Simulation summary

With GFN1-xTB (tight binding), we obtain for InGa₃AlN₅ [R3m] (biaxially strained by +1.6% in the (0001) plane) (remark: without LO-TO splitting) a highest Γ-point phonon frequency of 516 1/cm.

Calculations on In₃B₂P₂As₃ [R3m] with PBEsol (remark: without LO-TO splitting) yield a highest Γ-point phonon frequency of 699 1/cm.

With r²SCAN, we obtain for MgCu₄P₂ [P4₂/mnm] (biaxially strained by -2.4% in the (001) plane) (remark: without LO-TO splitting) a highest Γ-point phonon frequency of 382 1/cm.

With r²SCAN, we obtain for Ga₃AlPSb₃ [Cm] (biaxially strained by +2% in the (010) plane) (remark: without LO-TO splitting) a highest Γ-point phonon frequency of 364 1/cm.

With PET-OMat-S (machine-learned potential), we obtain for Ga₃NPSb [P3m1] (remark: without LO-TO splitting) a highest Γ-point phonon frequency of 516 1/cm.

With PBEsol, we obtain for Ag₃PS₄ [Pmn2₁] (remark: without LO-TO splitting) a highest Γ-point phonon frequency of 520 1/cm.

Calculations on CdPb₂S₃ [Immm] with r²SCAN (remark: without LO-TO splitting) yield a highest Γ-point phonon frequency of 235 1/cm.

Calculations on Ti₅Pd₃ [P4/mmm] with PET-OMat-S (machine-learned potential) (remark: without LO-TO splitting) yield a highest Γ-point phonon frequency of 288 1/cm.

Calculations on GeH3Cl [Cmc21] (at 4.5 GPa) with HSE06+D3 (remark: without LO-TO splitting) yield a highest Γ-point phonon frequency of 2290 1/cm.

Calculations on gamma′-Pt₃Al (biaxially strained by +1.6% in the (110) plane) with PBEsol (remark: without LO-TO splitting) yield a highest Γ-point phonon frequency of 219 1/cm.

Calculations on Y₂ErAuZn₂ [P3̄m1] with PET-OMat-S (machine-learned potential) (remark: without LO-TO splitting) yield a highest Γ-point phonon frequency of 159 1/cm.

With r²SCAN, we obtain for Sr₃TaVO₈ [R3m] (with the lattice vectors of Sr₃VAsO₈) (remark: without LO-TO splitting) a highest Γ-point phonon frequency of 963 1/cm.

Calculations on SrCaNCl [P6₃mc] with PBEsol (remark: without LO-TO splitting) yield a highest Γ-point phonon frequency of 481 1/cm.

Calculations on YScCu₂Ga₂ [P3̄m1] (at 6 GPa) with SevenNet-0 (machine-learned potential) (remark: without LO-TO splitting) yield a highest Γ-point phonon frequency of 218 1/cm.

Calculations on Ag₂Zn₂TeO₆ [C2/m] (at 16 GPa) with PBEsol (remark: without LO-TO splitting) yield a highest Γ-point phonon frequency of 629 1/cm.

Calculations on Be₂SSe [P4̄m2] (at 1.5 GPa) with PET-OMat-S+D3(BJ) (machine-learned potential) (remark: without LO-TO splitting) yield a highest Γ-point phonon frequency of 651 1/cm.

With r²SCAN, we obtain for Ti₂Ge₅C₇ [R3m] (biaxially strained by +1.2% in the (0001) plane) (remark: without LO-TO splitting) a highest Γ-point phonon frequency of 769 1/cm.

Calculations on Mn₅Ga [Cmmm] with MACE-MPA-0 (machine-learned potential) (remark: doubtful: it relaxed to a cell whose proportions differ from the given one's by over 8%; without LO-TO splitting) yield a highest Γ-point phonon frequency of 248 1/cm.

Calculations on SnGe₃SSe₃ [R3m] with PET-OMat-S (machine-learned potential) (remark: without LO-TO splitting) yield a highest Γ-point phonon frequency of 237 1/cm.

Calculations on ZrRu₂Si [Fm3̄m] (at 1.5 GPa) with r²SCAN (remark: without LO-TO splitting) yield a highest Γ-point phonon frequency of 264 1/cm.

Calculations on RuCuAl₄ [R3̄m] with PBEsol (remark: without LO-TO splitting) yield a highest Γ-point phonon frequency of 315 1/cm.

Calculations on Ce2Ru2Zn [Immm] (on the lattice of La2Ru2Zn) with r²SCAN (remark: without LO-TO splitting) yield a highest Γ-point phonon frequency of 218 1/cm.

Calculations on Ca₂CuO₃ [Immm] (uniaxial [100] strain of -3%) with r²SCAN (remark: without LO-TO splitting) yield a highest Γ-point phonon frequency of 650 1/cm. In the lab, unstrained Ca2CuO3 (Immm) shows a highest zone-centre phonon of 670 cm⁻¹ (powder, FTIR transmission).

With PET-OMAD-S (machine-learned potential), we obtain for SrWO4 [P2/c] (remark: without LO-TO splitting) a highest Γ-point phonon frequency of 881 1/cm. In the lab, SrWO4 (I41/a) shows a highest zone-centre phonon of 921 cm⁻¹ (room-temperature Raman scattering).

Calculations on BeCu2SnS4 [I-42m] with PBEsol (remark: without LO-TO splitting) yield a highest Γ-point phonon frequency of 562 1/cm.

With HSE06, we obtain for NbTi2Ru3 [P4/mmm] (remark: without LO-TO splitting) a highest Γ-point phonon frequency of 348 1/cm.

Calculations on SnHgS₂ [P3m1] with r²SCAN (remark: without LO-TO splitting) yield a highest Γ-point phonon frequency of 350 1/cm.

Calculations on Sn3Ge4C [P3m1] with PBEsol (remark: without LO-TO splitting) yield a highest Γ-point phonon frequency of 560 1/cm.

Calculations on CsYHgF6 [P312] with r²SCAN (remark: without LO-TO splitting) yield a highest Γ-point phonon frequency of 446 1/cm.

With r²SCAN, we obtain for Nb₃Rh [Pm3̄n] (uniaxial [110] strain of +0.5%) (remark: without LO-TO splitting) a highest Γ-point phonon frequency of 300 1/cm.

With LDA, we obtain for RbAsS₂ [Cc] (remark: without LO-TO splitting) a highest Γ-point phonon frequency of 429 1/cm.

Calculations on Zr₄O [Pm3̄m] with MACE-MPA-0 (machine-learned potential) (remark: without LO-TO splitting) yield a highest Γ-point phonon frequency of 351 1/cm.